Calculations on CuAgGa2Se4 (P1) with r2SCAN0 yield a calculated energy band gap of 0.9 eV.
With PBEsol+DMFT, we obtain for IrCo2Ni8 (C2/m) (-3% uniaxial strain along [010]) a calculated energy band gap of 0.0 eV.
With r2SCAN+rVV10, we obtain for ScTiNi (P-62m) a DOS near EF (about ±0.2 eV) of 0.613 states/eV per atom.
With DFT (PBEsol), we obtain for Ta3Cr2 (I4/mmm) (using the V3Cr2 cell parameters) a DOS near EF (about ±0.2 eV) of 0.672 states/eV per atom.
With DFT (PBEsol), we obtain for Pb5ZnSe6 (C2/m) a V/N of 27 Å³/atom.
With HSE06 hybrid DFT, we obtain for ScNb2O6 (P21) a calculated energy band gap of 0.0 eV.
With DFT (PBEsol), we obtain for Cs2Mg2Zn6As3P3 (Fmm2) (Fmm2-ordered, unlike-pair fraction 57%) a ΔEf of -0.4 eV/atom.
With r2SCAN meta-GGA, we obtain for MoPt3 (Pm-3m) a mass per unit volume of 18.35 g/cc, a mean nearest-neighbour distance of 2.793 Å, a unit cell dimension a of 3.950 Å and a mean bond length between the Mo site and its 12 nearest neighbours of 2.793 Å.
Calculations on chalcopyrite silver gallium sulfide with DFT-LDA yield a bulk modulus B of 78 GPa. Experiment gives it a bulk modulus of 67 GPa (chalcopyrite).
Calculations on GaAlAs2 (P3m1) with HSE06 hybrid DFT yield a mass per unit volume of 4.462 g/cc, a mean nearest-neighbour distance of 2.458 Å, a unit cell dimension a of 4.008 Å, a lattice constant c of 19.78 Å and a mean bond length between the As site and its 4 nearest neighbours of 2.461 Å.
With v2-sregTM, we obtain for Fe2Ru9Cu (P4/mmm) (+0.75% biaxial strain in the (001) plane) a DOS near EF (about ±0.4 eV) of 1.104 states/eV per atom, a spin polarisation of the electronic states near the Fermi level of -1.81 % and a largest local magnetic moment (spin contribution) of 1.775 μ_B.
Calculations on chalcopyrite MgSiP2 (I-42d) (-3% uniaxial strain along [110]) with QSGW yield a calculated direct gap Eg,dir of 2.374 eV. In experiments on unstrained MgSiP2 (chalcopyrite, I-42d), the band gap is 2.34 eV (UV-vis-NIR transmittance).
Calculations on Hg2Zn5S7 (I-4m2) with optB88-vdW yield a calculated energy band gap of 0.8 eV.
Calculations on Fe2Rh3Pt2Ni (Pmm2) (using the Fe2Co3Pt2Ni cell parameters) with DFT (PBEsol) yield a net magnetic moment μ of 0.6 μ_B/atom.
Calculations on niobium pentafluoride (NbF5) (P4/n) (at a pressure of 4.5 GPa) with vdW-DF yield a calculated energy band gap of 4.5 eV.
With SevenNet-0+D3(BJ) (machine-learned potential), we obtain for In6GaSb7 (R3) a V/N of 34 Å³/atom.